DFT results

IrPdGeSi in Pm, monoclinic, +1.2% biaxial strain parallel to (100) / MACE-MPA-0 (machine-learned potential) / energy relative to the unstrained structure: 3.671 meV atom⁻¹ / mean in-plane stress σ∥ (positive = tensile): 3.120 GPa
3R-MoS2 in R3m, rhombohedral / PET-OMat-S+D3(BJ) (machine-learned potential) / average volume per atom: 17 Å³ per atom; vs observed: volume = 17.73 Å³/atom (diffraction)
Cu2NBr in C2, monoclinic / DFT (PBE) (remark: doubtful: it includes the strain energy of another functional's geometry) / ΔEf: 0.5 eV per atom
NaLi2CuO2 in I4mm, tetragonal, (001) in-plane biaxial strain of +3%, no out-of-plane cell relaxation / SevenNet-l3i5 (machine-learned potential) / energy relative to the unstrained structure: 8.101 meV atom⁻¹ / mean in-plane stress σ∥ (positive = tensile): 3.336 GPa
CdN2 in I4/mmm, tetragonal / r2SCAN meta-GGA (remark: without LO-TO splitting) / ω_max(Γ): 2496 1/cm
ordered K0.25Na0.75In0.5Al0.5 in P-4m2, tetragonal, +0.5% uniaxial strain parallel to [110] / DFT (PBEsol) / unit cell dimension a: 5.145 angstrom / unit-cell parameter c: 7.276 angstrom / density: 3.377 g/cc / avg. NN distance rNN: 3.130 angstrom / distance from aluminum to the closest atom in its first coordination shell: 3.109 angstrom / largest Al–ligand distance in the first coordination shell: 3.767 angstrom
CdSnO2 in P2_1/m, monoclinic / PW91 / hole effective mass (harmonic mean over directions): 0.896 m0
PdNiSi2 in P2_1, monoclinic, -0.75% uniaxial strain parallel to [001] / DFT (PBEsol) / largest Si–ligand distance in the first coordination shell: 3.058 angstrom
ScTaO4 in I-4m2, tetragonal / DFT-LDA / theoretical smallest valence-to-conduction band gap at the same k-point: 2.945 eV
CuAsSe2 in P-4m2, tetragonal / DFT (PBE) / theoretical bandgap: 0.0 eV
zinc-blende Si0.5Ge0.5 / DFT (PBE) / average volume per atom: 22 Å³ per atom
ordered Ge0.75Si0.25 in R-3m, rhombohedral, (0001) in-plane biaxial strain of +3%, no out-of-plane cell relaxation / rev-vdW-DF2 / energy relative to the unstrained structure: 19.86 meV atom⁻¹ / mean in-plane stress σ∥ (positive = tensile): 4.202 GPa